DFT results

Formula & Symmetry & Case & expt. & Functional & Remark & Result \\
\hline
orthorhombic GeSe & - & - & volume = 22.91 Å³/atom (diffraction) & r2SCAN+rVV10 & - & mean atomic volume 23.7 Å³ per atom \\
HfTiSi2O8 & Immm & - & - & r²SCAN & - & mean atomic volume 9.6 Å³ per atom \\
Sn2GeSiO8 & Pm & +1.5% isotropic strain within the (001) plane & - & PBE+D3(BJ) & - & directional harmonic mean hole mass ⟨1/m_h*⟩⁻¹ 1.696 m_0; strain energy per atom 3.930 meV per atom; avg. in-plane stress (+ = tension) 3.946 GPa \\
hcp Sc & P63/mmc & +0.75% biaxial strain in the (10-10) plane & - & r²SCAN & - & minimum optical phonon frequency ω_min at the Γ point (imaginary modes negative) 125.6 cm-1 \\
Ir3Ge7-type Mo3Sb7 & - & - & - & PBEsol & - & E_f -0.05 eV per atom \\
In3AlAs4 & R3m & -1.6% biaxial strain in the (0001) plane & - & PBE+D3(BJ) & - & mean atomic volume 26.7 Å³ per atom \\
SnVS4 & - & atomically thin sheet & - & r2SCAN+rVV10 & - & net magnetic moment μ 0.16 Bohr magnetons per atom \\
TeMoO6 & P4/mmm & - & - & PBE & doubtful & N(E) within ~0.2 eV of E_F 0.151 states/eV per atom \\